DFT results

orthorhombic LaCuGa3 [Fmm2, no. 42] / HISS / electronic density of states near the Fermi level (within about 0.4 eV) 0.251 states/eV per atom
cubic Mn6InGaC2 [Fm-3m, no. 225] / DFT-r2SCAN / electronic density of states near the Fermi level (within about 0.4 eV) 0.487 states/eV per atom / spin polarization near the Fermi level -35.21 % / maximum zone-centre phonon frequency ω_max of the modelled cell 627.3 1/cm / highest spin magnetic moment among all atomic sites 3.197 μB / mixing energy relative to Mn3InC and Mn3GaC in the Pm-3m structure 6.989 meV/atom
monoclinic HfTa2Pt2S10 [C2/m, no. 12], +1.5% biaxial strain in the (100) plane / HSE06+D3(BJ) / electronic density of states near the Fermi level (within about 0.4 eV) 0.238 states/eV per atom / total energy per atom referenced to zero strain 4.326 meV/atom / mean biaxial stress (tension positive) 2.385 GPa
Ta2Mo [P4/mmm] / DFT-r2SCAN / electronic density of states near the Fermi level (within about 0.4 eV) 0.914 states/eV per atom
orthorhombic Ca2PdIn [Cmmm, no. 65] / DFT-r2SCAN / electronic density of states near the Fermi level (within about 0.4 eV) 0.471 states/eV per atom
rhombohedral Ga3B4Sb7 [R3m, no. 160] / WC / electronic density of states near the Fermi level (within about 0.4 eV) 0.090 states/eV per atom
orthorhombic CaCdCu4O6 [Pmm2, no. 25] / DFT-HSE06 / electronic density of states near the Fermi level (within about 0.4 eV) 0.202 states/eV per atom / VRH shear modulus G 33.62 GPa / aggregate Young's modulus Y (VRH) 88.55 GPa / maximum zone-centre phonon frequency ω_max of the modelled cell 607.1 1/cm / mixing energy relative to CaCu2O3 and CdCu2O3 in the Pmmn structure 1.422 meV/atom / Hill-averaged Poisson ratio 0.317
hexagonal tungsten monocarbide [P-6m2, no. 187] / DFT-r2SCAN / electronic density of states near the Fermi level (within about 0.4 eV) 0.144 states/eV per atom
V5Cr3 [R32] / r²SCAN+rVV10 / electronic density of states near the Fermi level (within about 0.4 eV) 1.077 states/eV per atom / mixing energy relative to Cr and V in the Pm-3n structure -5.529 meV/atom
orthorhombic Sc3CoPd2Ag3Zn3 [Imm2, no. 44] / HSE12s / electronic density of states near the Fermi level (within about 0.4 eV) 0.438 states/eV per atom / spin polarization near the Fermi level 0.92 % / highest spin magnetic moment among all atomic sites 2.011 μB / mixing energy relative to ScPdAgZn and ScCoAgZn in the F-43m structure -2.025 meV/atom
trigonal WSn3S3Se5 [P3m1, no. 156] / DFT (LDA) / electronic density of states near the Fermi level (within about 0.4 eV) 0.242 states/eV per atom
Au2AgZn [P4/mmm] / DFT-PBEsol / electronic density of states near the Fermi level (within about 0.4 eV) 0.279 states/eV per atom
orthorhombic LaMn2Ge2N [Cmmm, no. 65] / DFT-HSE06 / electronic density of states near the Fermi level (within about 0.4 eV) 0.387 states/eV per atom / highest spin magnetic moment among all atomic sites 3.797 μB
triclinic Pt3STeSe4 [P1, no. 1] / r²SCAN+D3(BJ) / electronic density of states near the Fermi level (within about 0.4 eV) 0.212 states/eV per atom / maximum zone-centre phonon frequency ω_max of the modelled cell 294.6 1/cm / mixing energy relative to Pt3SSe5 and Pt3STe5 in the R3 structure 8.708 meV/atom
orthorhombic LuTi2AlGa3 [Fmm2, no. 42] / OFR2 / electronic density of states near the Fermi level (within about 0.4 eV) 0.774 states/eV per atom / mixing energy relative to LuTi2Ga4 and LuTi2Al4 in the I4/mmm structure -2.088 meV/atom
orthorhombic Ti2Ir2Rh3Pt [Fmmm, no. 69] / DFT-r2SCAN / electronic density of states near the Fermi level (within about 0.4 eV) 0.645 states/eV per atom / maximum zone-centre phonon frequency ω_max of the modelled cell 257.2 1/cm / mixing energy relative to TiIrPt2 and TiIrRh2 in the P4/mmm structure -21.23 meV/atom
orthorhombic InAlB2Sb2P2 [Pmm2, no. 25] / r²SCAN+SOC / electronic density of states near the Fermi level (within about 0.4 eV) 0.314 states/eV per atom
orthorhombic PdCuZn2 [Pmmn, no. 59] / optB86b-vdW / electronic density of states near the Fermi level (within about 0.4 eV) 0.314 states/eV per atom
ZrSn3Se8 [R-3m] / rev-vdW-DF2 / electronic density of states near the Fermi level (within about 0.4 eV) 0.369 states/eV per atom
triclinic Ca4Cd [P-1, no. 2] / WC / electronic density of states near the Fermi level (within about 0.4 eV) 1.009 states/eV per atom
trigonal BaAlAs2O8 [P-3m1, no. 164], on the lattice of BaAlP2O8 / DFT-HSE06 / electronic density of states near the Fermi level (within about 0.4 eV) 0.400 states/eV per atom
orthorhombic V6Mo3MnCr2 [Cmmm, no. 65] / DFT-r2SCAN / electronic density of states near the Fermi level (within about 0.4 eV) 0.761 states/eV per atom
tetragonal NbCo2Ga [I4/mmm, no. 139] / DFT-HSE06 / electronic density of states near the Fermi level (within about 0.4 eV) 0.301 states/eV per atom / spin polarization near the Fermi level -22.92 % / highest spin magnetic moment among all atomic sites 1.474 μB
monoclinic Mg2Nb2IBr7 [Cm, no. 8] / DFT-r2SCAN / electronic density of states near the Fermi level (within about 0.4 eV) 0.425 states/eV per atom
orthorhombic Zr6Cr3Ir2Pt [Cmmm, no. 65] / r²SCAN+rVV10 / electronic density of states near the Fermi level (within about 0.4 eV) 0.641 states/eV per atom / spin polarization near the Fermi level -45.91 % / highest spin magnetic moment among all atomic sites 1.931 μB
AlB2-type MgB2 [P6/mmm] / HISS / electronic density of states near the Fermi level (within about 0.4 eV) 0.175 states/eV per atom
indium monoantimonide-IV [Cmcm, no. 63], +1.2% uniaxial strain along [100] / DFT-PBEsol / electronic density of states near the Fermi level (within about 0.4 eV) 0.385 states/eV per atom / total energy per atom referenced to zero strain 1.518 meV/atom / uniaxial normal stress (compression negative) 1.576 GPa
hexagonal LaZn2 [P6/mmm, no. 191] / LDA+SOC / electronic density of states near the Fermi level (within about 0.4 eV) 0.938 states/eV per atom
rhombohedral In6GaN2As5 [R3m, no. 160] / DFT-PBEsol / electronic density of states near the Fermi level (within about 0.4 eV) 0.138 states/eV per atom
Nb8Ni3Ru [C2/m], -1% biaxial strain in the (001) plane / N12 / electronic density of states near the Fermi level (within about 0.4 eV) 1.002 states/eV per atom / total energy per atom referenced to zero strain 3.308 meV/atom / mean biaxial stress (tension positive) -2.494 GPa
tetragonal Zr6Ti4ZnAg [I4/mmm, no. 139] / DFT-PBEsol / electronic density of states near the Fermi level (within about 0.4 eV) 1.139 states/eV per atom
triclinic Cu3Nb2O8 [P-1, no. 2] / rVV10 (remark: not the ground state) / electronic density of states near the Fermi level (within about 0.4 eV) 0.349 states/eV per atom / spin polarization near the Fermi level -16.41 % / highest spin magnetic moment among all atomic sites 0.523 μB; vs experiment: ordered moment 0.89 μB (triclinic, polar helicoidal magnetic phase, powder, for Cu, 1.6 K)